Simulation summary

Q: What does r²SCAN give for TcCaO3 (space group Pnma)?
A: The density ρ is 5.33 g cm⁻³ and the cohesive energy of the solid is 5.81 eV atom⁻¹.

Task: estimate the r²SCAN result for Mn4Cu3SrO12 (space group Im-3).
Answer: heat of formation -1.8 eV atom⁻¹

Task: estimate the GGA-PBE result for Pt4Zr3Si4 (space group Immm).
Answer: total magnetic moment per atom 0.0 Bohr magnetons per atom

In the lab, Cu(OH)F (P21/c) shows a volume of 9.87 Å³/atom (diffraction).
Q: What does r²SCAN give for Cu(OH)F (space group P212121)?
A: The atomic volume is 9 Å^3/atom.

Task: estimate the r2SCAN+rVV10 result for Ag2TlCsSe2 (space group P-3m1).
Answer: atomic volume 28 Å^3/atom

Task: estimate the GGA-PBE result for RhGdS2 (space group P4/mmm).
Answer: atomic volume 19 Å^3/atom

Task: estimate the r²SCAN result for MnNiSe2 (space group Pmma).
Answer: max. AM spin splitting 0.63 eV, mean altermagnetic spin-splitting energy ⟨ΔE⟩ 0.128 eV and E(lowest non-altermagnetic order) − E(lowest altermagnetic order) 40.3 meV per magnetic atom

Measurements on LiCoO2 (R-3m) find a volume of 8.04 Å³/atom (298 K, diffraction).
Q: What does r²SCAN give for LiCoO2 (space group C2)?
A: The atomic volume is 8 Å^3/atom.

Q: What does r²SCAN give for Sm4Ra3O9 (space group P-6)?
A: The heat of formation is -3.2 eV atom⁻¹.

Task: estimate the r²SCAN result for Ti3W15In2 (space group P4/mmm) (no spin).
Answer: density ρ 15.77 g cm⁻³, cohesive energy of the solid 6.97 eV atom⁻¹ and density of states at the Fermi level 0.46 per eV per atom

Q: What does r²SCAN give for VNbO4 (space group Cmmm)?
A: The maximum magnetic moment on an individual atom is 1.47 Bohr magnetons, the magnetization is 0.00 T and the energy change from FM to the most stable non-FM ordering is -63.6 meV per magnetic atom.

Task: estimate the r²SCAN result for Ta4TiN5 (space group P63/mmc) (remark: the magnetic order is undecided).
Answer: maximum magnetic moment on an individual atom 0.51 Bohr magnetons, magnetization 0.10 T, abs(P(EF)) 61 % and energy change from FM to the most stable non-FM ordering 0.0 meV per magnetic atom

Task: estimate the GGA-PBE result for SnRu2TeS2 (space group Pc).
Answer: atomic volume 19 Å^3/atom

Task: estimate the r²SCAN result for BaP2N4 (space group I-4m2).
Answer: total magnetic moment per atom 0.0 Bohr magnetons per atom

Q: What does r²SCAN give for Ba3As2S8 (space group C2/c)?
A: The atomic volume is 28 Å^3/atom.

Q: What does r2SCAN+U give for Ba2LuWO6 (space group I4/mmm)?
A: The density ρ is 8.31 g cm⁻³ and the decomposition energy ΔEd (compound minus competing phases) is 4 meV per atom.

Q: What does GGA-PBEsol give for Bi4Pd3Sm3 (space group I-43d) (compare: mixture) (remark: 4f levels left out)?
A: The V_PBEsol is 24.42 Å^3/atom and the formation energy calculated with the PBEsol functional is -0.822 eV atom⁻¹.

Task: estimate the GGA-PBE result for Ba2SbH (space group R-3m).
Answer: total magnetic moment per atom 0.0 Bohr magnetons per atom

Task: estimate the r2SCAN+rVV10 result for HfRb2Br6 (space group P63mc).
Answer: heat of formation -1.9 eV atom⁻¹

Experiment gives MnNaRb2F6 (I4/mmm) a volume of 15.15 Å³/atom (diffraction).
Q: What does r²SCAN give for MnNaRb2F6 (space group I4/mmm)?
A: The atomic volume is 15 Å^3/atom.

Task: estimate the r²SCAN result for LuRbSe2 (space group R-3m).
Answer: optical dielectric constant calculated with r2SCAN 5.05

Task: estimate the r2SCAN+U result for ordered Ba2CrW0.5Mo0.5O6 (space group R-3m).
Answer: calculated energy band gap 0.6 eV

Task: estimate the HSEsol result for AuKS2 (space group C2/c).
Answer: heat of formation -0.6 eV atom⁻¹

Q: What does GGA-PBE give for InAu2Nd (space group Cmcm) (NM calculation)?
A: The density ρ is 11.44 g cm⁻³ and the density of states at the Fermi level is 0.54 per eV per atom.

Q: What does HSE give for Cd2ClF3 (space group Cmcm)?
A: The calculated energy band gap is 4.3 eV.

Q: What does GGA-PBE give for Ni2TmB2 (space group C2/c)?
A: The B0 is 164 GPa.

Task: estimate the r2SCAN+rVV10 result for FeTaCl7 (space group P42/mmc).
Answer: total magnetic moment per atom 0.0 Bohr magnetons per atom

Q: What does GGA-PBE give for PbCaNa2O4 (space group P2/c) (species: O2, start: crystal)?
A: The mass loss as O2 in the first decomposition step is 4.5 %.

Q: What does r2SCAN+U+rVV10 give for SrCaFe2O4 (space group I4/mmm)?
A: The maximum magnetic moment on an individual atom is 3.36 Bohr magnetons, the magnetization is 0.00 T and the energy change from FM to the most stable non-FM ordering is -141 meV per magnetic atom.

Q: What does r²SCAN give for K2CS3 (space group C2/m)?
A: The atomic volume is 27 Å^3/atom.

Q: What does GGA-PBE give for LaGeTaO6 (space group P312)?
A: The heat of formation is -2.7 eV atom⁻¹.

Q: What does r2SCAN+rVV10 give for MoCs2O2S2 (space group C2/c)?
A: The total magnetic moment per atom is 0.0 Bohr magnetons per atom.